* Ca2PtN2 in Immm: r²SCAN+rVV10 volume 14.8 Å³/atom
* indium antimonide (InSb) in P4/nmm: r²SCAN+rVV10 shear modulus 17 GPa, Young's modulus 43 GPa; vs experiment: InSb (F-43m): shear modulus 22.1 GPa (isotropic average of measured elastic constants); InSb (zincblende, F-43m): Young's modulus 61.9 GPa (isotropic polycrystal average)
* V3Sb4 in C2/m: r2SCAN volume 22.6 Å³/atom
* β-niobium oxynitride: r²SCAN+rVV10 net moment 0.00 μB/atom
* SrMg5 in P63/mmc, (10-10) surface: r2SCAN surface energy 0.71 J/m2
* olivine-type magnesium thioaluminate: r²SCAN+rVV10 shear modulus 39 GPa, Young's modulus 100 GPa
* GeAs4S8 in F-43m, (1 0 0) surface plane: r²SCAN+rVV10 semilocal electron affinity 4.50 eV, semilocal ionisation energy 5.51 eV
* Ba6Mg7F26 in Immm, (123) surface, another cut: r2SCAN surface energy 0.69 J/m2
* TiTaN in Pmn2_1: PBEsol shear modulus 145 GPa, Young's modulus 365 GPa
* SrCu4Zn8 in I4/mmm: r²SCAN+rVV10 energy of formation -0.14 eV/atom
* Fe4Ni15Sn in P4/mmm: r2SCAN computed band gap 0.00 eV
* Dy4Ti3SnO14 in R-3m: r2SCAN density 7.18 g/cm³, energy above competing phases 14 meV/atom
* Pb16AuZr12Ti3O48 in P1: r2SCAN (remark: the magnetic order is undecided) net moment 0.01 μB/atom
* CaIr2Ge2 in I4/mmm: r2SCAN net moment 0.00 μB/atom
* YSeBr in Pmmn: r2SCAN volume 32.3 Å³/atom
* C15 TaV2 in Fd-3m: LDA density 11.02 g/cm³, energy above competing phases 11 meV/atom, states at Fermi level 1.66 per eV per atom
* Mo2Ir2PtB5 in Amm2: r2SCAN net moment 0.00 μB/atom
* Zr5B6 in Cmmm, (0 1 0) surface plane: BEEF-vdW, on RPBE's structures adsorption energy of H by BEEF-vdW -0.71 eV, adsorption energy of OH by BEEF-vdW -2.05 eV, adsorption energy of H less that of OH by BEEF-vdW 1.34 eV
* Ti3Zn2N in P4_132, (3 1 0) surface plane: r²SCAN+rVV10 surface energy 2.39 J/m2
* RbRu2S2 in I4/mmm, (0 0 1) surface plane: r2SCAN surface energy 0.37 J/m2
* Sr8Ca15MgSb16 in Cm: HSEsol volume 35.1 Å³/atom
* KBaAsO4 in Pnma, (1 0 1) surface plane: r2SCAN surface energy 0.52 J/m2
* chromium (Cr) in Pm-3n: r2SCAN shear modulus 125 GPa, Young's modulus 325 GPa; vs experiment: Cr (Im-3m): Young's modulus 268 GPa; Cr (bcc, Im-3m): shear modulus 115.3 GPa
* MnNi4Zn3 in I4/mmm, (2 1 3) surface plane: r2SCAN surface energy 1.97 J/m2